crystal; space group; system; theory; result; experiment
cubic PbAgLi2; F-43m, No. 216; -; DFT (PBEsol); "density of electronic states g(E) within roughly 0.2 eV on either side of the Fermi level 0.266 states/eV per atom; mean magnitude of the group velocity on the Fermi surface 10.16 10⁵ m/s"; -
trigonal Ge2As2O5; P-3m1, No. 164; -; rev-vdW-DF2; V/N 13 Å^3/atom; -
cubic Ni2CuO4; Fd-3m, No. 227; -; PBE+U; cell length a 8.282 angstrom; -
PtHfS4; -; 2D sheet; DFT (PBE); EA 5.2 eV; -
C11b CuHf2; -; -; SevenNet-l3i5 (machine-learned potential); wavenumber of the lowest-lying optical phonon at the Brillouin zone centre (negative if imaginary) 96.52 1/cm; -
Hf2TeSeS2; -; 2D sheet, both in-plane lattice constants changed by +1.5%; DFT (PBEsol); average electron effective mass 0.38 m0; -
ZrTi3MoN5; R3m; -; PET-OMat-S (machine-learned potential); ΔEf -1.4 eV/atom; -
monoclinic Ga2In3Co10Si; Pm, No. 6; -; DFT (PBE); maximum spin magnetic moment on a single atom 1.700 μB; -
hexagonal Pt9Re; P-6m2, No. 187; -; DFT (LDA); density of electronic states g(E) within roughly 0.2 eV on either side of the Fermi level 1.484 states/eV per atom; -
orthorhombic Mg3B2S6; Pnnm, No. 58; -; MACE-MPA-0 (machine-learned potential); incompressibility 59 GPa; -
gamma-Si3N4; Fd-3m; at 1.5 GPa; PET-MAD-S 1.6 (machine-learned potential); V/N 8 Å^3/atom; Si3N4 (P63/m) at ambient pressure: volume 10.40 Å³/atom (295 K, diffraction)
wurtzite ZnO; P63mc, No. 186; +0.5% uniaxial strain parallel to [0001]; DFT (PBE); V/N 12 Å^3/atom; unstrained ZnO (P63mc): volume 11.80 Å³/atom (diffraction)